Relaxed structures from a DFT study of interstitial Co in CdS (F-43m)

They can include metastable forms and reference structures, such as a clean host or a free molecule. Learned potentials proposed many of the starting structures, and made any amorphous part.

A periodic cell (Cd27CoS27, charge +1, atomic moments summing to 1.9 μB), relaxed in r2SCAN:
55
Lattice="-8.8163 0 8.8163 0 8.8163 8.8163 -8.8163 8.8163 0" pbc="T T T"
Cd -0.043 0.054 0.035
Cd -5.919 5.912 0.146
Cd -2.93 0.06 2.92
Cd -5.884 2.95 2.964
Cd -8.825 5.894 2.958
Cd -2.962 5.883 2.965
Cd -5.902 8.82 2.957
S -4.421 4.408 4.426
S -7.359 7.345 4.424
S -10.286 10.302 4.423
Cd -5.889 0.107 5.891
Cd -8.816 2.948 5.899
Cd -2.961 2.95 5.887
Cd -11.628 5.914 5.862
Cd -5.89 5.888 5.892
Cd -0.134 5.899 5.908
Cd -8.825 8.823 5.88
Cd -2.954 8.816 5.902
Cd -5.894 11.616 5.884
S -7.356 4.409 7.361
S -4.419 7.344 7.363
S -10.278 7.368 7.38
S -13.223 10.294 7.376
S -7.376 10.266 7.383
S -10.314 13.206 7.379
Cd -5.897 2.95 8.823
Cd -11.78 2.987 8.817
Cd -8.815 5.885 8.823
Cd -2.957 5.891 8.828
Cd -11.763 8.834 8.837
Cd -5.879 8.818 8.827
Cd -8.836 11.76 8.837
S -10.304 4.428 10.294
S -13.22 7.365 10.317
S -7.371 7.365 10.289
S -16.176 10.299 10.313
S -10.295 10.284 10.301
S -4.425 10.306 10.284
S -13.221 13.204 10.286
S -7.375 13.204 10.32
S -10.298 16.165 10.301
Cd -5.872 5.901 11.649
Cd -8.834 2.984 11.763
Cd -8.834 8.831 11.766
Cd -11.76 11.757 11.76
S -10.311 7.362 13.224
S -13.214 10.263 13.219
S -7.37 10.293 13.226
S -10.277 13.201 13.223
S -16.106 13.28 13.306
S -13.264 16.13 13.271
Co -14.697 14.694 14.712
S -13.31 13.307 16.099
S -16.144 16.128 16.145
S -10.313 10.302 16.174

A periodic cell (Cd27CoS27, charge +1, net moment 2 μB), relaxed in HSE06:
55
Lattice="-8.8163 0 8.8163 0 8.8163 8.8163 -8.8163 8.8163 0" pbc="T T T"
Cd -5.92 5.902 0.047
Cd -0.029 2.911 2.901
Cd -2.959 5.869 2.938
Cd -5.893 8.782 2.916
S -4.416 4.391 4.4
S -7.353 7.322 4.396
S -10.293 10.27 4.401
Cd -11.58 5.869 5.843
Cd -8.821 8.794 5.848
Cd -5.907 0.059 5.887
Cd -2.953 2.94 5.864
Cd -5.885 5.865 5.865
Cd -0.07 5.9 5.897
Cd -2.935 8.783 5.874
Cd -5.885 11.542 5.858
S -7.348 4.381 7.333
S -4.411 7.32 7.335
S -13.215 10.27 7.339
S -10.291 13.194 7.338
S -10.269 7.343 7.356
S -7.377 10.234 7.359
Cd -5.887 2.914 8.787
Cd -8.812 5.848 8.793
Cd -2.932 5.868 8.787
Cd -11.765 8.811 8.811
Cd -5.867 8.792 8.799
Cd -0.03 8.831 8.826
Cd -8.833 11.746 8.812
Cd -2.923 11.727 8.825
S -13.2 13.173 10.239
S -10.296 4.4 10.277
S -13.22 7.33 10.275
S -7.372 7.342 10.252
S -16.166 10.275 10.285
S -10.287 10.258 10.27
S -4.422 10.27 10.275
S -7.356 13.194 10.273
S -10.299 16.14 10.283
Cd -5.865 5.864 11.565
Cd -8.83 8.81 11.745
Cd -2.923 8.83 11.716
Cd -11.754 11.729 11.735
Cd -8.805 14.685 11.73
Cd -5.885 11.759 11.751
S -10.295 7.33 13.202
S -13.203 10.221 13.185
S -7.356 10.271 13.197
S -10.255 13.174 13.183
S -16.151 13.241 13.252
S -13.269 16.122 13.251
Co -14.367 14.303 14.362
Cd -8.804 11.731 14.685
S -10.303 10.276 16.149
S -13.27 13.239 16.134
S -16.178 16.165 16.157

A periodic cell (Cd27CoS27, net moment 3 μB), relaxed in HSE06:
55
Lattice="-8.8163 0 8.8163 0 8.8163 8.8163 -8.8163 8.8163 0" pbc="T T T"
Cd -5.907 5.885 0.091
Cd -0.013 2.918 2.908
Cd -2.95 5.847 2.92
Cd -5.891 8.786 2.912
S -4.409 4.378 4.388
S -7.343 7.315 4.387
S -10.281 10.26 4.39
Cd -2.945 2.917 5.849
Cd -11.615 5.875 5.835
Cd -8.808 8.793 5.846
Cd -5.882 11.596 5.834
Cd -5.88 0.068 5.851
Cd -5.877 5.854 5.855
Cd -0.107 5.863 5.858
Cd -2.949 8.78 5.863
S -7.342 4.381 7.328
S -10.258 7.334 7.346
S -4.411 7.314 7.327
S -7.354 10.235 7.342
S -13.219 10.269 7.337
S -10.306 13.186 7.338
Cd -5.881 2.925 8.795
Cd -8.799 5.855 8.798
Cd -2.952 5.859 8.799
Cd -11.753 8.805 8.79
Cd -5.871 8.784 8.799
Cd -0.027 8.824 8.807
Cd -8.82 11.736 8.785
Cd -2.917 11.722 8.811
S -10.285 4.389 10.263
S -13.209 7.333 10.272
S -7.353 7.329 10.264
S -16.165 10.263 10.266
S -10.277 10.255 10.254
S -4.408 10.262 10.259
S -13.217 13.184 10.266
S -7.359 13.181 10.274
S -10.287 16.133 10.262
Cd -5.873 5.859 11.665
Cd -8.822 8.802 11.732
Cd -2.924 8.815 11.716
Cd -11.741 11.724 11.717
Cd -5.869 11.737 11.735
Cd -8.809 14.682 11.729
S -10.305 7.332 13.185
S -13.205 10.233 13.177
S -7.358 10.271 13.189
S -16.132 13.227 13.248
S -10.262 13.178 13.182
S -13.245 16.106 13.236
Cd -8.801 11.741 14.678
Co -14.626 14.607 14.777
S -10.292 10.263 16.128
S -13.255 13.232 16.101
S -16.144 16.107 16.099

A periodic cell (Cd27CoS27, charge -1), relaxed in HSE06 with forces of up to 0.11 eV/Å left:
55
Lattice="-8.8163 0 8.8163 0 8.8163 8.8163 -8.8163 8.8163 0" pbc="T T T"
Cd -2.815 0.168 2.82
Cd -5.861 8.686 2.839
S -4.367 4.386 4.37
S -7.346 7.279 4.362
S -10.158 10.339 4.371
Cd -5.829 0.1 5.826
Cd -5.845 5.866 5.845
Cd -8.876 8.693 5.822
Cd -11.683 11.774 5.848
Cd -2.841 8.687 5.859
Cd -6.006 11.212 6.006
S -7.311 4.387 7.312
S -10.328 7.293 7.338
S -4.36 7.28 7.35
S -13.145 10.304 7.321
S -10.204 13.208 7.333
S -7.501 10.017 7.51
Cd -8.766 0.052 8.761
Cd -8.767 5.892 8.774
Cd -14.601 11.79 8.782
Cd -11.675 14.656 8.812
Cd -5.814 8.694 8.883
Cd -11.663 8.873 8.857
Cd -8.91 11.669 8.911
S -10.223 4.368 10.232
S -13.173 7.27 10.207
S -16.069 10.267 10.232
S -4.362 10.344 10.165
S -7.331 13.209 10.206
S -13.189 13.258 10.238
S -10.223 16.204 10.223
S -7.328 7.291 10.336
S -10.401 10.354 10.405
Cd -11.705 5.851 11.705
Cd -8.855 8.871 11.662
Cd -17.491 11.783 11.676
Cd -5.849 11.776 11.684
Cd -8.812 14.659 11.672
Cd -14.561 14.758 11.822
Cd -12.563 12.328 12.566
S -7.321 10.308 13.146
S -13.118 16.418 13.121
S -10.205 7.27 13.176
S -10.238 13.267 13.192
S -13.255 9.967 13.254
S -16.112 13.212 13.257
Co -14.255 13.521 14.264
Cd -8.786 11.794 14.598
Cd -11.817 14.768 14.567
Cd -17.553 14.7 14.696
S -10.233 10.27 16.068
S -13.247 13.216 16.117
S -16.108 16.233 16.108
Cd -11.671 11.787 17.496
Cd -14.696 14.702 17.551

A periodic cell (Cd27CoS27, charge -1, net moment 2 μB), relaxed in HSE06 with forces of up to 0.12 eV/Å left:
55
Lattice="-8.8163 0 8.8163 0 8.8163 8.8163 -8.8163 8.8163 0" pbc="T T T"
Cd -5.888 5.901 0.015
Cd -8.739 5.872 2.867
S -4.384 4.382 4.386
S -7.325 7.326 4.384
S -10.267 10.25 4.382
Cd -11.467 5.855 5.832
Cd -5.88 11.473 5.845
Cd -5.862 0.004 5.866
Cd -5.857 5.868 5.855
Cd -0.011 5.882 5.878
Cd -8.793 8.792 5.856
Cd -11.738 11.735 5.863
S -7.317 4.374 7.321
S -4.383 7.324 7.323
S -13.172 10.227 7.317
S -10.246 13.179 7.313
S -10.224 7.352 7.387
S -7.378 10.221 7.396
Cd -2.878 5.864 8.74
Cd -14.663 11.692 8.742
Cd -8.82 0.016 8.805
Cd -8.771 5.835 8.803
Cd -5.858 8.77 8.804
Cd -11.663 8.886 8.877
Cd -8.884 11.704 8.882
S -13.162 13.166 10.076
S -13.17 7.314 10.238
S -7.308 13.182 10.242
S -10.271 4.367 10.253
S -7.343 7.322 10.274
S -16.14 10.265 10.265
S -4.391 10.264 10.252
S -10.264 16.145 10.258
S -10.355 10.368 10.372
Cd -5.824 5.79 11.546
Cd -11.731 5.863 11.734
Cd -14.673 8.748 11.681
Cd -2.932 8.793 11.726
Cd -8.861 8.87 11.662
Cd -17.609 11.738 11.74
Cd -5.865 11.739 11.741
Cd -12.445 12.447 12.454
S -10.234 7.312 13.174
S -13.207 10.081 13.197
S -7.313 10.228 13.179
S -10.07 13.184 13.168
S -16.192 13.205 13.285
S -13.212 16.149 13.259
Co -14.018 14.007 14.07
Cd -11.69 8.75 14.663
Cd -8.743 11.696 14.662
S -10.279 10.274 16.131
S -13.274 13.275 16.146
S -16.163 16.168 16.155
Cd -11.762 11.75 17.585

A periodic cell (Cd27CoS27, charge +2, net moment 3 μB), relaxed in DD-RSH-CAM:
55
Lattice="-8.8163 0 8.8163 0 8.8163 8.8163 -8.8163 8.8163 0" pbc="T T T"
Cd -2.917 2.922 0.047
Cd -0.086 0.095 0.085
Cd -5.898 5.894 0.215
Cd -2.884 0.089 2.884
Cd -0.053 2.918 2.913
Cd -5.884 2.966 2.967
Cd -8.812 5.896 2.966
Cd -2.968 5.877 2.969
Cd -5.897 8.808 2.967
S -4.424 4.412 4.428
S -7.357 7.347 4.427
S -10.29 10.295 4.438
Cd -5.889 0.22 5.891
Cd -8.813 2.967 5.895
Cd -2.966 2.965 5.888
Cd -11.56 5.897 5.881
Cd -5.891 5.889 5.892
Cd -0.217 5.893 5.9
Cd -8.814 8.812 5.886
Cd -2.967 8.809 5.897
Cd -5.891 11.559 5.889
S -7.357 4.413 7.359
S -4.423 7.347 7.36
S -10.271 7.376 7.389
S -13.209 10.315 7.391
S -7.381 10.263 7.386
S -10.321 13.202 7.389
Cd -5.896 2.966 8.815
Cd -8.814 5.88 8.815
Cd -2.966 5.895 8.816
Cd -11.757 8.837 8.843
Cd -5.883 8.812 8.815
Cd -8.837 11.754 8.841
S -10.299 4.425 10.299
S -13.209 7.372 10.326
S -7.386 7.376 10.274
S -16.16 10.295 10.308
S -10.298 10.29 10.3
S -4.434 10.297 10.292
S -13.21 13.203 10.276
S -7.382 13.203 10.324
S -10.297 16.157 10.3
Cd -5.883 5.895 11.563
Cd -8.842 8.838 11.757
Cd -11.758 11.755 11.76
S -10.323 7.373 13.212
S -13.212 10.261 13.214
S -7.386 10.315 13.21
S -10.272 13.204 13.212
S -16.1 13.3 13.312
S -13.305 16.098 13.309
Co -14.707 14.717 14.705
S -13.309 13.301 16.1
S -16.102 16.095 16.104
S -10.306 10.296 16.16

A periodic cell (Cd27CoS27, net moment 3 μB), relaxed in DD-RSH-CAM:
55
Lattice="-8.8163 0 8.8163 0 8.8163 8.8163 -8.8163 8.8163 0" pbc="T T T"
Cd -5.892 5.87 0.098
Cd -2.941 5.839 2.923
Cd -5.885 8.784 2.923
S -4.409 4.381 4.393
S -7.348 7.323 4.397
S -10.278 10.257 4.383
Cd -5.866 0.063 5.845
Cd -2.94 2.914 5.843
Cd -0.101 5.847 5.851
Cd -11.618 5.881 5.851
Cd -5.878 5.858 5.857
Cd -8.819 8.796 5.857
Cd -2.943 8.778 5.862
Cd -5.897 11.584 5.858
S -7.345 4.39 7.33
S -4.416 7.321 7.33
S -13.213 10.274 7.335
S -10.309 13.182 7.337
S -10.268 7.346 7.363
S -7.374 10.236 7.364
Cd -5.881 2.928 8.787
Cd -8.805 5.86 8.801
Cd -2.951 5.862 8.791
Cd -11.761 8.821 8.81
Cd -5.878 8.785 8.806
Cd -8.835 11.746 8.809
S -10.285 4.383 10.256
S -13.203 7.33 10.284
S -7.365 7.337 10.275
S -16.151 10.248 10.253
S -10.297 10.275 10.275
S -4.406 10.263 10.254
S -13.222 13.192 10.257
S -7.356 13.178 10.289
S -10.272 16.125 10.252
Cd -8.827 2.896 11.698
Cd -5.88 5.867 11.658
Cd -8.834 8.818 11.737
Cd -2.907 8.816 11.692
Cd -11.765 11.749 11.739
Cd -5.861 11.732 11.74
Cd -8.806 14.682 11.743
S -10.297 7.326 13.187
S -13.208 10.235 13.192
S -7.351 10.268 13.192
S -16.139 13.194 13.233
S -10.261 13.182 13.196
S -13.216 16.117 13.219
Cd -8.796 11.739 14.679
Co -14.654 14.629 14.677
S -10.283 10.257 16.125
S -13.261 13.23 16.1
S -16.127 16.093 16.101
Cd -8.824 8.805 17.603
Cd -11.738 11.723 17.608

A periodic cell (Cd27CoS27, charge -1), relaxed in DD-RSH-CAM with forces of up to 0.12 eV/Å left:
55
Lattice="-8.8163 0 8.8163 0 8.8163 8.8163 -8.8163 8.8163 0" pbc="T T T"
Cd -5.869 5.878 0.015
S -4.381 4.383 4.383
S -7.328 7.318 4.384
S -10.263 10.253 4.381
Cd -5.865 11.504 5.84
Cd -5.86 0.009 5.862
Cd -11.511 5.854 5.858
Cd -5.858 5.861 5.856
Cd -0.011 5.864 5.857
Cd -8.79 8.791 5.851
Cd -11.737 11.734 5.86
S -7.322 4.375 7.324
S -4.382 7.316 7.325
S -13.177 10.232 7.317
S -10.24 13.175 7.309
S -10.237 7.367 7.385
S -7.373 10.238 7.381
Cd -14.671 11.689 8.747
Cd -11.691 14.669 8.743
Cd -8.773 5.853 8.793
Cd -5.85 8.781 8.79
Cd -11.665 8.899 8.886
Cd -8.88 11.695 8.881
S -13.176 13.175 10.081
S -13.167 7.314 10.235
S -7.31 13.18 10.246
S -10.255 4.373 10.252
S -7.352 7.351 10.264
S -16.142 10.25 10.263
S -4.383 10.256 10.257
S -10.26 16.135 10.258
S -10.375 10.396 10.389
Cd -5.829 5.819 11.535
Cd -11.726 5.862 11.727
Cd -14.673 8.739 11.686
Cd -8.873 8.887 11.664
Cd -17.607 11.733 11.734
Cd -5.86 11.737 11.737
Cd -8.751 14.673 11.694
Cd -11.732 17.611 11.725
Cd -12.454 12.445 12.454
S -10.233 7.314 13.17
S -13.21 10.074 13.204
S -7.313 10.234 13.181
S -16.173 13.214 13.247
S -10.09 13.194 13.195
S -13.213 16.158 13.241
Co -14.066 14.052 14.092
Cd -11.691 8.742 14.665
Cd -8.75 11.694 14.668
S -10.268 10.254 16.136
S -16.145 16.139 16.139
S -13.253 13.227 16.172
Cd -11.735 11.735 17.603
Cd -17.62 17.619 17.612

A periodic cell (Cd27CoS27, charge +1, net moment 2 μB), relaxed in HSE06 with forces of up to 0.13 eV/Å left:
55
Lattice="-8.8163 0 8.8163 0 8.8163 8.8163 -8.8163 8.8163 0" pbc="T T T"
Cd -5.887 5.869 0.101
Cd -2.942 5.843 2.922
Cd -5.884 8.785 2.922
S -4.406 4.378 4.389
S -7.346 7.319 4.392
S -10.279 10.256 4.384
Cd -5.87 0.079 5.848
Cd -2.941 2.919 5.846
Cd -0.104 5.85 5.848
Cd -11.621 5.885 5.849
Cd -5.877 5.856 5.856
Cd -8.814 8.792 5.853
Cd -2.944 8.777 5.859
Cd -5.891 11.586 5.855
S -7.345 4.385 7.33
S -4.411 7.316 7.328
S -13.212 10.272 7.337
S -10.299 13.183 7.335
S -10.269 7.344 7.359
S -7.369 10.237 7.358
Cd -5.881 2.929 8.789
Cd -8.806 5.856 8.797
Cd -2.948 5.858 8.789
Cd -11.756 8.817 8.808
Cd -5.874 8.782 8.799
Cd -8.832 11.739 8.807
S -10.286 4.38 10.259
S -13.204 7.329 10.28
S -7.367 7.338 10.266
S -16.155 10.25 10.258
S -10.292 10.268 10.275
S -4.407 10.26 10.257
S -13.219 13.19 10.26
S -7.355 13.18 10.28
S -10.276 16.126 10.255
Cd -5.88 5.869 11.642
Cd -8.825 2.907 11.707
Cd -8.831 8.813 11.736
Cd -2.913 8.815 11.701
Cd -11.761 11.744 11.737
Cd -5.865 11.737 11.739
Cd -8.807 14.679 11.74
S -10.297 7.324 13.187
S -13.208 10.236 13.19
S -7.354 10.271 13.191
S -16.12 13.214 13.243
S -10.27 13.186 13.195
S -13.245 16.104 13.235
Cd -8.802 11.744 14.676
Co -14.654 14.623 14.712
S -10.284 10.255 16.125
S -13.264 13.233 16.092
S -16.122 16.089 16.096
Cd -8.829 8.811 17.609
Cd -11.736 11.721 17.612

A periodic cell (Cd27CoS27, charge +1, net moment 2 μB), relaxed in DD-RSH-CAM:
55
Lattice="-8.8163 0 8.8163 0 8.8163 8.8163 -8.8163 8.8163 0" pbc="T T T"
Cd -5.893 5.873 0.095
Cd -0.015 2.902 2.889
Cd -2.943 5.845 2.924
Cd -5.883 8.783 2.922
S -4.41 4.382 4.389
S -7.344 7.316 4.392
S -10.281 10.257 4.39
Cd -2.944 2.922 5.847
Cd -11.612 5.883 5.848
Cd -5.875 0.076 5.853
Cd -5.877 5.856 5.859
Cd -0.097 5.854 5.853
Cd -8.812 8.79 5.853
Cd -2.942 8.775 5.86
Cd -5.893 11.575 5.855
S -7.346 4.386 7.33
S -4.412 7.317 7.33
S -13.209 10.272 7.337
S -10.298 13.179 7.334
S -10.269 7.345 7.357
S -7.372 10.237 7.359
Cd -5.878 2.928 8.786
Cd -8.805 5.858 8.796
Cd -2.947 5.857 8.785
Cd -11.758 8.817 8.811
Cd -5.876 8.783 8.799
Cd -0.021 8.818 8.802
Cd -8.832 11.741 8.81
S -10.285 4.383 10.258
S -13.206 7.328 10.281
S -7.366 7.336 10.268
S -16.153 10.254 10.259
S -10.297 10.273 10.276
S -4.41 10.26 10.257
S -13.216 13.189 10.254
S -7.352 13.18 10.282
S -10.281 16.125 10.26
Cd -5.878 5.868 11.636
Cd -8.832 8.816 11.735
Cd -2.912 8.82 11.7
Cd -11.761 11.743 11.736
Cd -5.866 11.738 11.741
Cd -8.804 14.678 11.739
S -10.293 7.325 13.186
S -13.204 10.229 13.188
S -7.355 10.27 13.19
S -16.126 13.206 13.237
S -10.264 13.183 13.193
S -13.239 16.112 13.231
Cd -8.8 11.743 14.676
Co -14.637 14.604 14.682
S -10.287 10.259 16.126
S -13.261 13.229 16.096
S -16.14 16.11 16.114
Cd -11.736 11.721 17.615
